Calculated properties

| formula | case | experiment | functional | mean atomic volume [Å³ per atom] |
|---|---|---|---|---|
| H-type lanthanum pyrosilicate | +1.5% uniaxial strain parallel to [010] | unstrained La2Si2O7 (P-1): volume = 13.17 Å³/atom (diffraction) | PBEsol | 13 |